{"compound": "cubic Fe4P", "space_group": "Pm-3m, No. 221", "method": "PBE", "N(E) within ~0.2 eV of EF [states/eV per atom]": 1.009, "spin polarisation of the electronic states near the Fermi level [%]": -67.78, "largest single-site spin moment (m_max) [μ_B]": 3.218}
{"compound": "Cs2LiInI6", "space_group": "P4/mmm", "method": "PBE", "remark": "doubtful: it includes the strain energy of another functional's geometry", "enthalpy of formation [eV/atom]": -1.14}
{"compound": "rhombohedral In2Ga2P3As", "space_group": "R3m, No. 160", "system": "uniaxial strain ε = +2% along [0001]", "method": "PET-OMat-S (machine-learned potential)", "E_strain [meV/atom]": 3.411, "uniaxial tensile stress (negative in compression) [GPa]": 2.226}
{"compound": "orthorhombic WC (tungsten carbide)", "space_group": "Cmcm, No. 63", "system": "uniaxial strain ε = -1.2% along [100]", "method": "PBEsol", "N(E) within ~0.2 eV of EF [states/eV per atom]": 0.429, "mean magnitude of the group velocity on the Fermi surface [10⁵ m/s]": 7.115, "E_strain [meV/atom]": 2.869, "uniaxial tensile stress (negative in compression) [GPa]": -6.434}
{"compound": "ferroelectric lithium niobate", "system": "initial space group Cc", "method": "SevenNet-0 (machine-learned potential)", "V/N [Å^3/atom]": 11.1, "experiment": "volume 10.62 Å³/atom (300 K, diffraction)"}
{"compound": "CdSnO2", "system": "2D sheet", "method": "HSE06@PBE", "calculated energy band gap [eV]": 2.17}
{"compound": "trigonal WTaSeTe3", "space_group": "P3m1, No. 156", "method": "vdW-DF", "N(E) within ~0.2 eV of EF [states/eV per atom]": 0.617}
{"compound": "PtCu3Al8", "space_group": "C222", "method": "PET-OMAD-S (machine-learned potential)", "remark": "without LO-TO splitting", "ω_max(Γ) [cm^-1]": 331}
{"compound": "cubic cadmium selenide", "space_group": "F-43m, No. 216", "system": "uniaxial strain ε = -3% along [001]", "method": "PET-OMat-S (machine-learned potential)", "E_strain [meV/atom]": 1.956, "uniaxial tensile stress (negative in compression) [GPa]": -0.704}
{"compound": "hexagonal Mn3Sn", "space_group": "P63/mmc, No. 194", "system": "ferromagnetically ordered", "method": "LAK", "remark": "doubtful", "enthalpy of formation [eV/atom]": 0.00}
{"compound": "Li3AlH6", "space_group": "R-3", "method": "PBEsol", "a-axis lattice constant [Å]": 7.943, "lattice parameter c [Å]": 9.357, "theoretical density [g/cm3]": 1.049, "mean nearest-neighbour (NN) spacing [Å]": 1.784, "smallest first-neighbour distance of hydrogen [Å]": 1.743, "longest H–neighbour distance in the first coordination sphere [Å]": 2.039, "experiment": "a = 8.071, c = 9.513 Å (diffraction), density 1.02 g/cm³"}
{"compound": "monoclinic GeSiO4", "space_group": "P2, No. 3", "method": "PBE", "calculated energy band gap [eV]": 4.12}
{"compound": "monoclinic ZrPtS4", "space_group": "C2/m, No. 12", "system": "(100) in-plane biaxial strain of +0.75%", "method": "optB88-vdW", "V/N [Å^3/atom]": 21.2}
{"compound": "Ni2MnGa", "space_group": "Fm-3m", "system": "+4.5% biaxial strain in the (111) plane", "method": "PBEsol", "a-axis lattice constant [Å]": 5.847, "theoretical density [g/cm3]": 8.063, "mean nearest-neighbour (NN) spacing [Å]": 2.419, "smallest first-neighbour distance of gallium [Å]": 2.415, "longest Ga–neighbour distance in the first coordination sphere [Å]": 2.570, "lattice strain Δd/d0 of the (111) planes [%]": -1.983, "experiment": "unstrained Ni2MnGa (Cu2MnAl type, Fm-3m): a = 5.86 Å; unstrained Ni2MnGa (L21, Fm-3m): density 8.13 g/cm³ (293 K, X-ray density from cell 5.827 A, X-ray diffraction)"}
{"compound": "t-hafnia", "system": "(001) in-plane biaxial strain of -0.8%", "method": "PBEsol", "E_strain [meV/atom]": 2.927, "⟨σ∥⟩ (tension positive) [GPa]": -5.079}
{"compound": "epsilon-Ag3Sn", "space_group": "Pmmn, No. 59", "system": "uniaxial strain ε = +1.5% along [100]", "method": "revPBE+D3(BJ)", "N(E) within ~0.2 eV of EF [states/eV per atom]": 0.281}